Simulation summary

DFT-r2SCAN run on CaSn(PO4)2 (C2/m) finished: energy of formation = -2.55 eV/atom
DFT-PBEsol run on Pt2Zr2Sc (No. 139) finished: energy of formation = -0.92 eV/atom
DFT-r2SCAN run on Y2ON (R-3m) finished: energy of formation = -2.59 eV/atom
DFT-r2SCAN run on Au3W9C8 (No. 187) finished: energy of formation = -0.11 eV/atom
r2SCAN+rVV10 run on Bi3Ca2Ba3 (No. 193) finished: energy of formation = -1.06 eV/atom
DFT-r2SCAN run on Ti13Ge2O30 (No. 47) finished: energy of formation = -3.06 eV/atom
DFT-HSE06 run on HfScAgSe4 (No. 74) finished: energy of formation = -1.40 eV/atom
DFT-r2SCAN run on IrRu15Si16 (No. 225) finished: energy of formation = -0.63 eV/atom
DFT-r2SCAN run on Ba2AgInO4 (P4/mmm) finished: energy of formation = -2.06 eV/atom
DFT-HSE06 run on O3-lithium chromium oxide finished: energy of formation = -2.34 eV/atom
DFT-r2SCAN run on Cu2Zr2As3 (No. 166) finished: energy of formation = -0.77 eV/atom
DFT-r2SCAN run on C15 Co2Hf (No. 227) finished: energy of formation = -0.28 eV/atom; vs experiment: formation enthalpy -118.2 kJ/mol (298 K, direct synthesis calorimetry)
DFT-r2SCAN run on PdRaSi (No. 14) finished: energy of formation = -0.66 eV/atom
DFT-r2SCAN run on V4Al2O9 (No. 150) finished: energy of formation = -2.87 eV/atom
DFT-r2SCAN run on CsSbSe2 (C2/m), no spin finished: energy of formation = -0.80 eV/atom
DFT-HSE06 run on ST12 germanium finished: energy of formation = 0.17 eV/atom
DFT-r2SCAN run on NbRuNa2O6 (No. 74) finished: energy of formation = -1.97 eV/atom
DFT-r2SCAN run on Ta4Mg5O15 (No. 1) finished: energy of formation = -3.04 eV/atom
HSEsol run on Ca36N11HTe18 (C2) finished: energy of formation = -1.43 eV/atom
DFT-r2SCAN run on SnZrSe (No. 129) finished: energy of formation = -0.96 eV/atom
DFT-r2SCAN run on Ti3Hf2MgN6 (No. 12) finished: energy of formation = -1.83 eV/atom
r2SCAN+U run on CuTi11O24 (Immm) finished: energy of formation = -3.03 eV/atom
DFT-r2SCAN run on PdZr2AsTe2 (R3m) finished: energy of formation = -0.88 eV/atom
DFT-r2SCAN run on Ir3Y5 (No. 193) finished: energy of formation = -0.78 eV/atom